Calculated properties

Formula; Space group; Case; measured; Method; Remark; Result
CdZnO₂; No. 160; P_O (next to 1 Cd and 3 Zn), x_P = 25%; -; PBE+D3(BJ); -; computed highest occupied to lowest unoccupied eigenvalue gap 0.000 eV
B20 cobalt monosilicide; No. 198; Bᵢ⁰, periodic cell with 32 atoms; -; DFT-r2SCAN; -; computed highest occupied to lowest unoccupied eigenvalue gap 0.000 eV
InGaPAs; No. 160; Sn_P (next to 1 Ga and 3 In), substitution level 1/8; -; RPBE; doubtful: the moment doesn't fit the electron count, so bands are partly filled on this k-mesh; computed highest occupied to lowest unoccupied eigenvalue gap 0.000 eV
Hg₂STe; No. 115; biaxially strained by -0.5% in the (001) plane; -; optB88-vdW; -; computed highest occupied to lowest unoccupied eigenvalue gap 0.000 eV
ZnCd₃O₄; No. 215; Ga_Zn, substitution level 1/4; -; WC; -; computed highest occupied to lowest unoccupied eigenvalue gap 0.000 eV
Ga6P3As2Sb; P3m1; Fe substituting for Ga (next to 3 As and 1 P), 16.7% Fe; -; DFT-r2SCAN; doubtful: the moment doesn't fit the electron count, so bands are partly filled on this k-mesh; computed highest occupied to lowest unoccupied eigenvalue gap 0.000 eV
Ga₈Se₅S₃; No. 156; Si_Ga (site 5 of 8), x_Si = 12.5%; -; DFT-HSE06; -; computed highest occupied to lowest unoccupied eigenvalue gap 0.000 eV
half-Heusler ScNiSb; -; Ag_Ni, x_Ag = 12.5%; undoped ScNiSb (F-43m): band gap = 0.38 eV (Arrhenius fit of resistivity); DFT-r2SCAN; -; "computed highest occupied to lowest unoccupied eigenvalue gap 0.000 eV; computed max. energy gap near E_F 0.223 eV"